Simulation summary

At the r2SCAN+SOC level, tetragonal AlTa in I41/amd shows an average DOS within approximately ±0.4 eV of the Fermi level of 0.528 states/eV per atom. At the r2SCAN meta-GGA level, the (11-20) hexagonal Sn3CuAu2 surface in P6322 (7.4 Å film) shows a surface energy per unit area of 0.7 J/m². According to DFT-LDA, the (100) tetragonal AuAgRb2H6 surface in I4/mmm (11.7 Å film) has an ionization potential (IP) of 4.9 eV. In experiments on bulk CdCl2 (R-3m), the band gap is 6.4 eV (single crystal, near-normal-incidence reflectance). At the DFT-LDA level, a 2D sheet of rhombohedral cadmium chloride (CdCl2) in R-3m (2 layers) shows a computed direct gap Eg,dir of 3.498 eV. According to TASK, hexagonal VHf6As2 in P-62m has a computed energy band gap of 0.0 eV. According to r2SCAN+rVV10, Cd substituting for Ta (3-fold site) in Ba5Ta4O15 in P-3m1 (1 in 4) has a substitution energy of 12.0 eV. According to rev-vdW-DF2, a sheet of Mg2Al2S3Te2 in P-3m1 (2 layers) has an ionization potential (IP) of 5.4 eV. According to r2SCAN+D3(BJ)-ATM, a 2D sheet of monoclinic PtZrSSe3 in Pm (2 layers) has a cleaving energy of 0.3 J/m². At the HISS level, the (100) monoclinic ZnMnCr2F8 surface in C2/m (3.4 Å film) (remark: not the ground state) shows a max. atomic spin moment ms of 4.380 Bohr magnetons. At the GGA-PBEsol level, the (110) monoclinic TaCs2F2Br4 surface in C2/m (12.2 Å film) shows an average DOS within approximately ±0.2 eV of the Fermi level of 0.517 states/eV per atom. At the r2SCAN+rVV10+SOC level, the Lu_{La} defect in rhombohedral LaCsSTe in R3m (1 in 13) (remark: doubtful: it includes the strain energy of another functional's geometry) shows a substitution energy of 0.7 eV. At the GGA-PBEsol level, the S_{As} defect (site 2 of 2) in orthorhombic ordered InAs0.75Sb0.25 in Pmm2 (1 in 12) (remark: doubtful) shows a substitution energy of -0.4 eV. At the HSE06 hybrid DFT level, a film, in (101) orientation, of Cu5AgPt4 (about 8 Å thick ({501} on the underlying tetragonal axes)) shows an average DOS within approximately ±0.2 eV of the Fermi level of 0.351 states/eV per atom. At the r2SCAN-L level, the Ge_{As} defect in rhombohedral ScAsO3 in R3m (1 in 7) shows a net spin magnetic moment per cell of 1 Bohr magnetons and a max. atomic spin moment ms of 0.327 Bohr magnetons. At the PBEsol+DMFT level, the Ta_{Hf} defect in monoclinic TiZr3Hf2N6 in C2/m (1 in 6) shows a largest long-lived d-shell local moment in the paramagnetic state of 0.131 Bohr magnetons and a maximum equal-time d-shell moment of 1.428 Bohr magnetons. At the PET-OMat-S (machine-learned potential) level, Ir3Rh3Co10 in C2 shows a polycrystalline transverse sound velocity of 2.950 km/s and an elastic Debye temperature θD of 418.1 K. At the GGA-PBEsol level, a (010) film of Mg5Rh6Bi (about 13 Å thick ({110} on the underlying cubic axes), with Cd for the outermost Mg) (remark: doubtful) shows an average DOS within approximately ±0.2 eV of the Fermi level of 0.486 states/eV per atom. At the MACE-MPA-0 (machine-learned potential) level, YAuO in P4/nmm shows an elastic stiffness constant C44 of 30.25 GPa, a νH of 0.320, a longitudinal sound speed in the polycrystalline material of 4.019 km/s, a polycrystalline transverse sound velocity of 2.069 km/s and an elastic Debye temperature θD of 262.5 K. At the r2SCAN meta-GGA level, the (110) tetragonal Ag5La4Sr surface in P4/mmm (8.0 Å film) (remark: doubtful: the cells may differ in a second way, such as a distortion that only some of them made, so their differences needn't come from the stated change) shows a work function of 2.9 eV. According to GGA-PBEsol, orthorhombic RbPS3 in Immm has a volume per atom of 27 Å^3/atom. According to rVV10, I substituting for Te (next to 3 W) in WMoSe2Te2 in Pmm2 (1 in 8) has a substitution energy of 0.6 eV. According to r2SCAN meta-GGA, the neutral Al_{La} defect in hexagonal Al3LaGe2 in P63/mmc (48-atom cell, from the pure elements) has an energy of formation of 4.5 eV. According to HSE06 hybrid DFT, TlCNS in Pbcm has a computed energy band gap of 2.7 eV. At the PET-OMAD-S (machine-learned potential) level, the neutral In_{i} defect in tetragonal InCa5 in P4/mmm (24-atom cell, Ca-rich) shows an energy of formation of 1.2 eV. At the r2SCAN meta-GGA level, TiSiSb in P4/nmm shows a cell parameter a of 3.623 Å, a lattice constant c of 8.195 Å, a density of 6.105 g/cc, an average nearest-neighbor distance ⟨dNN⟩ of 2.685 Å and a shortest interatomic distance d_min of 2.562 Å. At the r2SCAN meta-GGA level, a neutral Au-on-Cu antisite in AuCuIn4 in P4/mmm (24-atom cell) shows an average displacement of first-nearest-neighbor atoms away from the defect site of 0.083 Å and a greatest distance moved by any host atom of 0.083 Å. At the HSE12s level, the neutral v_{Ba} defect (next to 2 Cu and 10 Ge) in orthorhombic CuBa2Ge3 in Fmmm (24-atom cell) shows an average DOS within approximately ±0.4 eV of the Fermi level of 0.346 states/eV per atom. According to r2SCAN meta-GGA, the Ag_{Nb} defect in A15 niobium-germanium in Pm-3n (1 in 24) has a cell parameter a of 5.143 Å, a mean distance between the dopant and its 14 nearest neighbours of 3.030 Å and a relative variation of the volume per atom of -0.059 %. According to r2SCAN+D3(BJ)-ATM, the (11-20) rhombohedral ordered Mg0.5Cd0.5Se0.75Te0.25 surface in R3m (6.5 Å film) has an electron affinity of 3.5 eV. At the PBEsol+D3 level, the (010) surface of AgCdInSe3 in Cm (10.7 Å film) shows an ionization potential (IP) of 5.5 eV. According to GGA-PBEsol, the (101) tetragonal Ti2HfSi2 surface in P4/mbm (9.0 Å film) has a surface energy per unit area of 2.5 J/m². According to HSE06 hybrid DFT, trigonal ordered Sr0.5Ca0.5CuAs in P-3m1 has a computed maximum gap around the Fermi energy of 0.539 eV and a computed energy of the lowest unoccupied state relative to the highest occupied state of 0.539 eV.